crystal & space group & case & experiment & method & remark & result \\
\hline
hexagonal Cr2AlB & P6_3/mmc & - & - & r2SCAN & - & density of states within about 0.2 eV of the Fermi energy 0.794 states/eV per atom \\
CsCl-type FeAl & - & - & ordered moment 0 μB (for Fe) & r2SCAN & - & density of states within about 0.2 eV of the Fermi energy 1.060 states/eV per atom; mean Fermi speed 3.125 10⁵ m/s; DOS spin polarization near EF -82.33 %; largest on-site spin moment 0.876 μB \\
trigonal ZrV2S4Se2 & P-3m1 & -2.25% equibiaxial strain in (0001) & - & r2SCAN+rVV10 & - & density of states within about 0.2 eV of the Fermi energy 0.327 states/eV per atom; DOS spin polarization near EF 79.99 %; largest on-site spin moment 1.224 μB; energy difference ΔE with respect to the unstrained lattice 9.972 meV per atom; mean in-plane stress (negative in compression) -3.736 GPa \\
orthorhombic Rb2InBi & Cmcm & - & - & PBEsol & - & density of states within about 0.2 eV of the Fermi energy 0.768 states/eV per atom; isotropic shear modulus μ (Hill approximation) 5.01 GPa; Hill Young's modulus EH 13.25 GPa; νH 0.321; longitudinal sound speed in the polycrystalline material 1.931 km/s; polycrystalline transverse sound velocity 0.992 km/s \\
L12 TaCo3 & - & +1.6% equibiaxial strain in (111) & - & r2SCAN & - & density of states within about 0.2 eV of the Fermi energy 0.717 states/eV per atom; mean Fermi speed 2.895 10⁵ m/s; energy difference ΔE with respect to the unstrained lattice 10.59 meV per atom; mean in-plane stress (negative in compression) 8.737 GPa \\
rhombohedral ordered Si0.5Ge0.375Sn0.125 & R3m & - & - & PBEsol & - & density of states within about 0.2 eV of the Fermi energy 0.112 states/eV per atom \\
tetragonal Pt2CuAl & I4/mmm & - & - & HSE06 & - & density of states within about 0.2 eV of the Fermi energy 0.180 states/eV per atom; mean Fermi speed 12.35 10⁵ m/s; isotropic shear modulus μ (Hill approximation) 80.54 GPa; Hill Young's modulus EH 214.2 GPa; stiffness matrix element C11 296.5 GPa; stiffness matrix element C12 163.7 GPa \\
MnPd5 & P-62m & +2.25% shear strain between [1-100] and [11-20] & - & vdW-DF2 & not the ground state & density of states within about 0.2 eV of the Fermi energy 1.129 states/eV per atom; DOS spin polarization near EF 10.18 %; largest on-site spin moment 4.068 μB \\